DFT results

crystal  space group  theory  remark  result  observed
elemental mercury  R-3m  GGA-PBE  -  elastic constant C44 5.89 GPa  -
Cd4SSe2Te  P3m1  GGA-PBEsol  -  elastic constant C44 12.02 GPa; Poisson's ratio (Hill average) 0.371; longitudinal speed of sound in a polycrystal 3.543 km/s; transverse speed of sound in a polycrystal 1.605 km/s; elastic Debye temperature 174.8 K  -
In2Al2PSb3  R3m  PET-OMAD-S (machine-learned potential)  -  elastic constant C44 19.55 GPa; Poisson's ratio (Hill average) 0.310; Vickers hardness (empirical estimate) 3.285 GPa; longitudinal speed of sound in a polycrystal 4.051 km/s; transverse speed of sound in a polycrystal 2.124 km/s; elastic Debye temperature 229.5 K  -
Lu2ZnS4  Fd-3m  PBEsol+D3(BJ)  -  elastic constant C44 36.05 GPa; Poisson's ratio (Hill average) 0.341; longitudinal speed of sound in a polycrystal 4.356 km/s; transverse speed of sound in a polycrystal 2.139 km/s; elastic Debye temperature 257.4 K  -
BiPTe2  P3m1  PBE+D3(BJ)  doubtful  elastic constant C44 50.71 GPa; Poisson's ratio (Hill average) 0.230; longitudinal speed of sound in a polycrystal 3.566 km/s; transverse speed of sound in a polycrystal 2.112 km/s; elastic Debye temperature 229.7 K  -
MgZrRuIn  P4mm  PET-MAD-S 1.6 (machine-learned potential)  -  elastic constant C44 59.34 GPa; Poisson's ratio (Hill average) 0.264; longitudinal speed of sound in a polycrystal 4.480 km/s; transverse speed of sound in a polycrystal 2.536 km/s; elastic Debye temperature 313.8 K  -
MnCo4Ni3  P-4m2  PET-OMat-S (machine-learned potential)  -  elastic constant C44 132.6 GPa; Poisson's ratio (Hill average) 0.277; longitudinal speed of sound in a polycrystal 5.728 km/s; transverse speed of sound in a polycrystal 3.179 km/s; elastic Debye temperature 473.1 K  -
Sr3CoFe2O6  P4/mmm  SevenNet-l3i5 (machine-learned potential)  -  elastic constant C44 33.28 GPa  -
iron  Fm-3m  r²SCAN  doubtful  elastic constant C44 272.2 GPa; Poisson's ratio (Hill average) 0.252; longitudinal speed of sound in a polycrystal 7.779 km/s; transverse speed of sound in a polycrystal 4.479 km/s; elastic Debye temperature 688.9 K  Fe (Im-3m): Poisson's ratio = 0.29 (Armco iron), longitudinal speed of sound = 6 km/s, Debye temperature = 470 K (compiled low-temperature limit); Fe (phase not stated): transverse speed of sound = 3240 m/s (Armco iron (commercially pure))
LiLaSb2O7  I-4m2  MACE-MPA-0 (machine-learned potential)  -  elastic constant C44 14.61 GPa; Poisson's ratio (Hill average) 0.284; longitudinal speed of sound in a polycrystal 4.588 km/s; transverse speed of sound in a polycrystal 2.520 km/s; elastic Debye temperature 344.1 K  -
CoCu4O5  P3m1  PET-OMat-S (machine-learned potential)  -  elastic constant C44 13.83 GPa; Poisson's ratio (Hill average) 0.431; longitudinal speed of sound in a polycrystal 5.293 km/s; transverse speed of sound in a polycrystal 1.848 km/s; elastic Debye temperature 275.7 K  -
arsenic pentafluoride  I4/m  PET-OMat-S+D3(BJ) (machine-learned potential)  -  elastic constant C44 11.77 GPa; Poisson's ratio (Hill average) 0.222  -
HfNbC2  P-6m2  MACE-MPA-0 (machine-learned potential)  -  elastic constant C44 10.39 GPa; Poisson's ratio (Hill average) 0.415  -
bct Sn  I4/mmm  GGA-PBEsol  -  elastic constant C44 23.92 GPa  -
lithium bismuthate  R-3  SevenNet-l3i5 (machine-learned potential)  -  elastic constant C44 4.72 GPa; Poisson's ratio (Hill average) 0.379; longitudinal speed of sound in a polycrystal 3.569 km/s; transverse speed of sound in a polycrystal 1.574 km/s; elastic Debye temperature 224.5 K  -
CdHgSe2  P3m1  Stillinger-Weber (force field)  -  elastic constant C44 22.25 GPa; Poisson's ratio (Hill average) 0.297; longitudinal speed of sound in a polycrystal 3.492 km/s; transverse speed of sound in a polycrystal 1.875 km/s; elastic Debye temperature 205.5 K  -
L12 PtNi3  Pm-3m  GGA-PBE  -  elastic constant C44 123.9 GPa; largest spin moment on one atom 0.726 μB; Poisson's ratio (Hill average) 0.306; longitudinal speed of sound in a polycrystal 5.109 km/s; transverse speed of sound in a polycrystal 2.702 km/s; elastic Debye temperature 390.6 K  -
Ta2SeS  P-6m2  PET-MAD-S 1.6 (machine-learned potential)  -  elastic constant C44 116.7 GPa; Poisson's ratio (Hill average) 0.341; longitudinal speed of sound in a polycrystal 4.335 km/s; transverse speed of sound in a polycrystal 2.128 km/s; elastic Debye temperature 281.0 K  -
ZrTiPd2Sn2  P-4m2  PET-MAD-S 1.6 (machine-learned potential)  -  elastic constant C44 60.61 GPa; Poisson's ratio (Hill average) 0.300; longitudinal speed of sound in a polycrystal 4.916 km/s; transverse speed of sound in a polycrystal 2.626 km/s; elastic Debye temperature 318.9 K  -
TaTiCSi  R3m  PET-OMAD-S (machine-learned potential)  -  elastic constant C44 30.20 GPa  -
B2NP  P-6m2  LDA  -  elastic constant C44 10.27 GPa; Poisson's ratio (Hill average) 0.286  -
NaAgHgTe2  P-4m2  PET-OMAD-S (machine-learned potential)  -  elastic constant C44 13.27 GPa; Poisson's ratio (Hill average) 0.351; longitudinal speed of sound in a polycrystal 2.856 km/s; transverse speed of sound in a polycrystal 1.368 km/s; elastic Debye temperature 147.9 K  -
Al3AsSb2  P-4m2  PET-OMat-S (machine-learned potential)  -  elastic constant C44 39.99 GPa  -
PbSi4C3Ge2  P3m1  MACE-MPA-0 (machine-learned potential)  -  elastic constant C44 11.69 GPa; Poisson's ratio (Hill average) 0.315  -
In2AlSb3  P3m1  PET-OMat-S (machine-learned potential)  -  elastic constant C44 16.88 GPa; Poisson's ratio (Hill average) 0.290; Vickers hardness (empirical estimate) 2.877 GPa; longitudinal speed of sound in a polycrystal 3.584 km/s; transverse speed of sound in a polycrystal 1.950 km/s; elastic Debye temperature 199.2 K  -
Hg3S2Se  P3m1  GGA-PBEsol  -  elastic constant C44 12.98 GPa; Poisson's ratio (Hill average) 0.378; longitudinal speed of sound in a polycrystal 3.151 km/s; transverse speed of sound in a polycrystal 1.398 km/s; elastic Debye temperature 157.2 K  -
TaCrN2  P-6  PET-OMat-S (machine-learned potential)  -  elastic constant C44 111.1 GPa  -
Ga4TeSe2S  P3m1  SevenNet-0+D3(BJ) (machine-learned potential)  -  elastic constant C44 7.35 GPa  -
Mg2GeSiO6  R3  SevenNet-0 (machine-learned potential)  -  elastic constant C44 75.47 GPa; Poisson's ratio (Hill average) 0.274; longitudinal speed of sound in a polycrystal 8.416 km/s; transverse speed of sound in a polycrystal 4.695 km/s; elastic Debye temperature 732.6 K  -
GeSi3  P-4m2  GFN1-xTB (tight binding)  -  elastic constant C44 51.77 GPa  -
In4SeS3  P3m1  PET-OMAD-S+D3(BJ) (machine-learned potential)  -  elastic constant C44 12.70 GPa; Poisson's ratio (Hill average) 0.294  -
rock-salt zinc(II) selenide  -  GGA-PBEsol  -  elastic constant C44 35.88 GPa  -